Calculated properties

crystal  symmetry  system  method  remark  result  experiment
perovskite-phase SrHfO3  -  (111) film, +2% epitaxial strain, P21/c structure, pseudocubic cell with a ≤ b ≤ c  DFT (LDA)  not checked against measurements  lattice constant a 4.066 angstrom; unit cell parameter b 4.066 angstrom; unit cell parameter c 4.073 angstrom; unit-cell volume per formula unit (V/Z) 67.28 Å³; average bond angle at anions shared by neighboring octahedra 156.3 deg; maximum deviation from 90° of the angles between lattice vectors 1.5 deg  -
perovskite SrTiO3 with 1 Ba for Sr in 4 formula units  -  (111) film at +2% biaxial strain, space group Pm, pseudocubic axes a ≤ b ≤ c  r²SCAN+rVV10  not checked against measurements; for one orientation of the dopants  lattice constant a 3.962 angstrom; unit cell parameter b 3.969 angstrom; unit cell parameter c 3.969 angstrom; unit-cell volume per formula unit (V/Z) 62.36 Å³; average bond angle at anions shared by neighboring octahedra 172.4 deg; maximum deviation from 90° of the angles between lattice vectors 1.1 deg  -
Zr-substituted perovskite CaTiO3 (2 Zr on Ti sites per 8 formula units)  -  P21, one SQS, σij = 0, pseudocubic frame with a ≤ b ≤ c  DFT (LDA)  not checked against measurements; functionals give different space groups  lattice constant a 3.814 angstrom; unit cell parameter b 3.817 angstrom; unit cell parameter c 3.822 angstrom; unit-cell volume per formula unit (V/Z) 55.62 Å³; average bond angle at anions shared by neighboring octahedra 150.3 deg; maximum deviation from 90° of the angles between lattice vectors 1.5 deg  -
zinc-blende Al0.67Sc0.33N co-doped with 4.17% Ca on the cation sublattice and 4.17% O on the anion sublattice  -  fully relaxed Al30Sc16Ca2N46O2 supercell, one special quasi-random structure  DFT-PBEsol  not checked against measurements  a 4.563 angstrom  -
AlN (wurtzite), Lu content 8.33% of cation sites  -  (0001) film, +2% epitaxial strain, one Al44Lu4N48 SQS supercell  DFT (LDA)  not checked against measurements  a 3.202 angstrom; c lattice parameter 4.893 angstrom  -
GaN:Zn,Nb (8.33 and 4.17 cat%, respectively), layered hexagonal structure with the layers fixed flat  -  fully relaxed Ga42Zn4Nb2N48 supercell, one special quasi-random structure  DFT (LDA)  not checked against measurements  a 3.291 angstrom; c lattice parameter 4.695 angstrom  -
Al0.75Sc0.25N (wurtzite), In content 16.7% of cation sites  -  fully relaxed Al28Sc12In8N48 supercell, one special quasi-random structure  r²SCAN+rVV10  not checked against measurements  a 3.282 angstrom; c lattice parameter 5.152 angstrom  -
cubic La4CoCd  #216  -  DFT-r2SCAN  -  lattice constant a 14.069 angstrom  -
polar orthorhombic (Pca21) HfO2 with Y on 12.5% of the cation sites and Nb on 12.5% of the cation sites  -  stress-free, one quasi-random Hf24Y4Nb4O64 cell  DFT (LDA)  not checked against measurements  a 5.196 angstrom; b-axis lattice parameter 4.998 angstrom; c lattice parameter 5.021 angstrom  -
AlN (wurtzite), Nd content 25% of cation sites  -  fully relaxed Al36Nd12N48 supercell, one special quasi-random structure  DFT-HSE06  not checked against measurements  a 3.305 angstrom; c lattice parameter 5.227 angstrom  -
Al0.67Sc0.33N (wurtzite), Lu content 8.33% of cation sites  -  fully relaxed Al28Sc16Lu4N48 supercell, one special quasi-random structure  r²SCAN+rVV10  not checked against measurements  a 3.319 angstrom; c lattice parameter 5.005 angstrom  -
GaN, layered hexagonal, buckling suppressed by constraint, In dopant on 33.3% of cation sites  -  in-plane cell vectors of the wurtzite phase's (0001) plane scaled by +3% biaxial strain, one special quasi-random Ga32In16N48 cell  DFT-PBEsol  not checked against measurements  a 3.398 angstrom; c lattice parameter 4.958 angstrom  -
wurtzite AlN with Be on 12.5% of the cation sites and Zr on 12.5% of the cation sites  -  stress-free, one quasi-random Al36Be6Zr6N48 cell  DFT-HSE06  not checked against measurements  a 3.158 angstrom; c lattice parameter 4.916 angstrom  -
rocksalt-structured AlN with substitutional Cr at a cation fraction of 50%  -  fully relaxed Al24Cr24N48 supercell, one special quasi-random structure  DFT (LDA)  not checked against measurements; an electronic state is unsure  a 4.026 angstrom  -
CrB-type SrGe  -  lattice parameters ordered b > a > c  DFT-r2SCAN  -  lattice constant a 4.829 angstrom; unit-cell parameter b 11.389 angstrom; unit-cell parameter c 4.189 angstrom  a = 4.808, b = 11.36, c = 4.169 Å (diffraction, on the paper's own axes)
rutile TiO2 with 2 Ga for Ti and 1 O vacancy in 8 formula units  -  lowest arrangement found, (101) film clamped to the lattice of SnO2, space group P1, the ideal rutile cell's axes  DFT (LDA)  not checked against measurements; for one orientation of the dopants  lattice constant a 4.684 angstrom; unit cell parameter b 4.725 angstrom; unit cell parameter c 2.924 angstrom; unit-cell volume per formula unit (V/Z) 32.25 Å³; maximum deviation from 90° of the angles between lattice vectors 4.0 deg  -
layered hexagonal (held flat) AlN with In on 33.3% of the cation sites  -  clamped to the wurtzite phase's (0001) plane at +1% biaxial strain, one quasi-random Al32In16N48 cell  DFT (LDA)  not checked against measurements  a 3.252 angstrom; c lattice parameter 4.767 angstrom  -
wurtzite AlN with Er on 8.33% of the cation sites  -  stress-free, one quasi-random Al44Er4N48 cell  DFT-HSE06  not checked against measurements  a 3.165 angstrom; c lattice parameter 5.014 angstrom  -
Sr-substituted polar orthorhombic ZrO2 with Sr on 3.12% of cation sites and 1.56% of the O sites vacant to compensate it  -  (001) film, -3% epitaxial strain, one Zr31SrO63 SQS supercell  DFT (LDA)  not checked against measurements  a 5.066 angstrom; b-axis lattice parameter 4.871 angstrom; c lattice parameter 5.168 angstrom  -
Pca2_1 ZrO2:(La,Gd) with 6.25% La and 6.25% Gd on the cation sublattice and 3.12% charge-compensating V_O on the O sublattice  -  fully relaxed Zr28La2Gd2O62 supercell, one special quasi-random structure  DFT-r2SCAN  not checked against measurements; the polar phase is strongly distorted  a 5.287 angstrom; b-axis lattice parameter 5.145 angstrom; c lattice parameter 5.183 angstrom  -
polar orthorhombic Pca21 phase of HfO2 in which yttrium replaces 6.25% of the cations, filling consecutive cation planes normal to c one at a time, and 1.56% of the oxygen atoms are removed for charge balance  -  σ = 0, Hf30Y2O63 supercell  DFT-r2SCAN  not checked against measurements  a 5.256 angstrom; b-axis lattice parameter 5.048 angstrom; c lattice parameter 5.085 angstrom  -
Al-substituted polar orthorhombic Hf0.5Zr0.5O2 with Al on 6.25% of cation sites and 1.56% of the O sites vacant to compensate it  -  (001) film, -1% epitaxial strain, one Hf15Zr15Al2O63 SQS supercell  r²SCAN+rVV10  not checked against measurements  a 5.188 angstrom; b-axis lattice parameter 4.969 angstrom; c lattice parameter 5.081 angstrom  -
ZrIr  Cmcm  -  DFT-r2SCAN  -  lattice constant a 3.4119 angstrom; unit-cell parameter b 19.7281 angstrom; unit-cell parameter c 4.3497 angstrom  -
polar orthorhombic (Pca21) HfO2 with Ti on 6.25% of the cation sites  -  stress-free, one quasi-random Hf30Ti2O64 cell  r²SCAN+rVV10  not checked against measurements  a 5.222 angstrom; b-axis lattice parameter 4.999 angstrom; c lattice parameter 5.030 angstrom  -
AlN (wurtzite), B content 16.7% of cation sites  -  (0001) film, +3% epitaxial strain, one Al40B8N48 SQS supercell  r²SCAN+rVV10  not checked against measurements  a 3.109 angstrom; c lattice parameter 4.760 angstrom  -
(In, F) co-doped rutile TiO2 with 2 In replacing Ti and 2 F replacing O in 8 formula units  -  lowest arrangement found, stress-free, space group Amm2, the ideal rutile cell's axes a ≤ b  r²SCAN+rVV10  not checked against measurements  lattice constant a 4.680 angstrom; unit cell parameter b 4.680 angstrom; unit cell parameter c 3.061 angstrom; unit-cell volume per formula unit (V/Z) 33.46 Å³; maximum deviation from 90° of the angles between lattice vectors 3.2 deg  -
ZrO2:Si (Pca2₁, Si on 6.25% of cation sites)  -  (111) film, 0% epitaxial strain, one Zr30Si2O64 SQS supercell  DFT-PBEsol  not checked against measurements  a 5.277 angstrom; b-axis lattice parameter 5.040 angstrom; c lattice parameter 5.043 angstrom  -
HfO2:Si (Pca2₁, Si on 6.25% of cation sites)  -  (111) film, +1% epitaxial strain, one Hf30Si2O64 SQS supercell  DFT-r2SCAN  not checked against measurements  a 5.331 angstrom; b-axis lattice parameter 5.014 angstrom; c lattice parameter 5.036 angstrom  -
perovskite-phase BaSnO3  -  (111) film, 0% epitaxial strain, R-3c structure, pseudocubic cell with a ≤ b ≤ c  DFT (LDA)  not checked against measurements; its symmetry isn't settled  lattice constant a 4.085 angstrom; unit cell parameter b 4.085 angstrom; unit cell parameter c 4.085 angstrom; unit-cell volume per formula unit (V/Z) 68.15 Å³; average bond angle at anions shared by neighboring octahedra 176.1 deg  -
rocksalt-structured AlN with substitutional Sc at a cation fraction of 25%  -  fully relaxed Al36Sc12N48 supercell, one special quasi-random structure  r²SCAN+rVV10  -  a 4.170 angstrom  -
ZB AlN containing 33.3% lutetium (cation basis)  -  fully relaxed Al32Lu16N48 supercell, one special quasi-random structure  DFT-r2SCAN  not checked against measurements  a 4.613 angstrom  -
Ga0.75Sc0.25N (wurtzite), Al content 25% of cation sites  -  fully relaxed Ga24Sc12Al12N48 supercell, one special quasi-random structure  DFT-HSE06  not checked against measurements  a 3.256 angstrom; c lattice parameter 5.134 angstrom  -